Computed values

Compound	Symmetry	System	Method	Remark	Result	expt.
c-TiS2	-	-	SevenNet-0 (machine-learned potential)	-	volume per atom 19.7 Å³/atom	TiS2 (C2/m): volume 39.12 Å³/atom (diffraction)
cubic HfAgZn2	Fm-3m, #225	-	r2SCAN+SOC	-	volume per atom 16.3 Å³/atom	-
monoclinic Ge2SO3	P21, #4	-	LDA	-	hole eff. mass (directional harmonic avg.) 2.529 m0; enthalpy of mixing ΔH_mix from the P41212 end members GeO2 and GeS2 40.55 meV per atom	-
orthorhombic Mg3V2O8	Cmce, #64	under biaxial strain of +1% in the (001) plane, other dimensions fixed	PET-MAD-S 1.6+D3(BJ) (machine-learned potential)	-	E_strained − E_unstrained 1.824 meV per atom; average in-plane stress (tensile positive) 2.621 GPa	-
cubic Zr3SnO	Pm-3m, #221	-	PBEsol+U	-	density of states within about 0.2 eV of the Fermi energy 1.405 states/eV per atom	-
monoclinic GaSeI	C2/m, #12	-	HSE06+D3	without LO-TO splitting	highest Γ-point phonon frequency 290 cm-1	-
monoclinic Nb4CN3	P2/m, #10	-	PBEsol	without LO-TO splitting	highest Γ-point phonon frequency 731 cm-1	-
Bi2Se3	P21/m	-3% biaxial strain in the (100) plane	HSE06	-	computed Eg (direct) 1.580 eV; E_strained − E_unstrained 10.46 meV per atom; average in-plane stress (tensile positive) -1.708 GPa	unstrained Bi2Se3 (rhombohedral tetradymite, R-3m): band gap 0.22 eV (10 K, luminescence)
tetragonal WAl3	P4/mmm, #123	-	r2SCAN+rVV10	-	volume per atom 15.4 Å³/atom	-
P2Se	P21/m	-1.5% biaxial strain in the (001) plane	LDA	-	volume per atom 19.2 Å³/atom	-
monoclinic MgCdHgSe3	Cm, #8	-	HSE06	-	computed Eg (direct) 1.539 eV	-
tetragonal HfGeO4	I-4m2, #119	-	M11	-	computed Eg (direct) 10.98 eV	-
tetragonal MoZn3	P4/mmm, #123	-	HSE06	without LO-TO splitting	highest Γ-point phonon frequency 230 cm-1	-
rhombohedral ordered MgHf0.5Ti0.5O3	R3, #146	uniaxial strain ∥ [0001]: -0.75%	HISS	-	computed E_gap 6.23 eV	-
NiIr5	P-6m2	on the lattice of NiCu5	r²SCAN	-	intrinsic resistivity at 300 K 5.9 uOhm cm	-
RbIrF6	R-3m	on the lattice of KIrF6	HSE06	-	largest on-site spin moment 1.123 Bohr magnetons	-
orthorhombic Sc3Ni	Immm, #71	-	r2SCAN+rVV10	-	density of states within about 0.4 eV of the Fermi energy 0.959 states/eV per atom	-
orthorhombic TiTa2B4	Immm, #71	-	r²SCAN	-	λep 0.214; electronic mean free path at T = 300 K 19.83 nm	-
hexagonal TiIrSi	P-62m, #189	-	LDA	doubtful: it includes the strain energy of another functional's geometry	E_form -0.98 eV per atom	-
rhombohedral Zr5SiN8	R-3m, #166	-	HSE06	doubtful: the cell and its end members may not have kept one structure	enthalpy of mixing ΔH_mix from the Fd-3m end members Si3N4 and Zr3N4 184.4 meV per atom	-
In2AlGaSe4	P1	-	r²SCAN	without LO-TO splitting	highest Γ-point phonon frequency 382 cm-1	-
LiNbO3-type ZnSnO3	R3c, #161	uniaxial strain ∥ [0001]: +1.5%	PBEsol	doubtful	mean high-frequency relative permittivity 4.980; zero-frequency electronic refractive index (directional average) 2.232	-
rock-salt InAs	Fm-3m	+2% biaxial strain in the (001) plane, other dimensions held	PET-OMat-S (machine-learned potential)	-	min. optical phonon freq. at Γ (imag. as negative) 59.14 cm-1	-
LiCd2GaTe4	I-42m	-	r²SCAN	-	volume per atom 32.7 Å³/atom	-